Within r²SCAN+rVV10, Cu2HgSnTe4 (Pnma) (no spin) is found to have a calculated smallest direct gap of 0.10 eV. Within r²SCANh, HgGaO₂ (No. 12) is found to have a calculated smallest direct gap of 1.65 eV, a calculated band gap including spin-orbit coupling of 0.42 eV, a volumetric mass density of 9.31 g cm⁻³ and a signed distance to the hull of all other phases (positive above) of 24 meV atom⁻¹. 21R-silicon carbide was studied in HSE06, where its calculated smallest direct gap equals 3.95 eV. Measurements on SiC (3C, F-43m) find a smallest direct gap of 6.0 eV (298 K). Within HSE06, YMgSiO₄F (No. 15) is found to have a calculated smallest direct gap of 7.20 eV. Within HSE06, Al₅As₃S₃ (No. 26) is found to have a calculated smallest direct gap of 3.42 eV. CsLuO₂ (No. 194) was studied in HSE06, where its calculated smallest direct gap equals 4.46 eV. Within HSE06, CdZnBe₃S₅ (No. 1) is found to have a calculated smallest direct gap of 4.48 eV. Within r2SCAN, Li₂ZnS₂ (No. 137) is found to have a calculated smallest direct gap of 3.03 eV. tricadmium silicate (Cd₃SiO₅) (No. 132) was studied in HSE06, where its calculated smallest direct gap equals 2.38 eV. iron(III) tantalate (FeTaO₄) (No. 12) was studied in r²SCAN+U, where its calculated smallest direct gap equals 2.92 eV. Within HSE06, Mn₆TiO₈ (No. 225) is found to have a calculated smallest direct gap of 3.53 eV, a volumetric mass density of 4.91 g cm⁻³ and a signed distance to the hull of all other phases (positive above) of 47 meV atom⁻¹. Mg2HgSn3I12 (P-1) was studied in HSE06, where its calculated smallest direct gap equals 2.09 eV, its calculated band gap including spin-orbit coupling equals 1.78 eV, its volumetric mass density equals 4.59 g cm⁻³ and its signed distance to the hull of all other phases (positive above) equals 27 meV atom⁻¹. NaBiTeS (P21/m) was studied in HSE06, where its calculated smallest direct gap equals 2.00 eV and its calculated band gap including spin-orbit coupling equals 0.91 eV. KTaN₂ (No. 122) was studied in r2SCAN, where its calculated smallest direct gap equals 3.07 eV. Experiment gives KTaN2 (Pbca) a band gap of 2.5 eV (powder, diffuse reflectance). Within HSE06, KAg₃Zn₂Cl₈ (No. 215) is found to have a calculated smallest direct gap of 3.70 eV. Within HSE06, BAs (P42/mnm) is found to have a calculated smallest direct gap of 1.83 eV and a calculated band gap including spin-orbit coupling of 1.26 eV. In experiments on BAs (F-43m), the smallest direct gap is 4.12 eV (298 K, ellipsometry). In experiments on BAs (cubic (zinc blende), F-43m), the band gap is 1.82 eV (single crystal, 300 K, UV-visible absorption). Zn₂OSe (No. 122) was studied in HSE06, where its calculated smallest direct gap equals 1.76 eV, its calculated band gap including spin-orbit coupling equals 1.75 eV, its volumetric mass density equals 5.63 g cm⁻³ and its signed distance to the hull of all other phases (positive above) equals 110 meV atom⁻¹. Within r²SCAN0, CaLu₅Sc₅SiO₁₈ (No. 8) is found to have a calculated smallest direct gap of 5.95 eV, a volumetric mass density of 6.42 g cm⁻³ and a signed distance to the hull of all other phases (positive above) of 113 meV atom⁻¹. Sr₂HfO₄ (No. 55) was studied in HSE06, where its calculated smallest direct gap equals 5.03 eV, its volumetric mass density equals 6.68 g cm⁻³ and its signed distance to the hull of all other phases (positive above) equals 39 meV atom⁻¹. Cs₃GeTe₃ (No. 15) (ISPIN = 1) was studied in r²SCAN+rVV10, where its calculated smallest direct gap equals 1.48 eV. Within HSE06, Mg5InAl9Te20 (I-4) is found to have a calculated smallest direct gap of 2.35 eV and a calculated band gap including spin-orbit coupling of 2.09 eV. Na5Ca7Co4N12 (Pm) was studied in HSE06, where its calculated smallest direct gap equals 1.45 eV. Cs₂CaF₄ (No. 139) was studied in HSE06, where its calculated smallest direct gap equals 8.35 eV. NaSr4O4F (I4/m) was studied in HSE06, where its calculated smallest direct gap equals 4.98 eV and its calculated band gap including spin-orbit coupling equals 4.98 eV.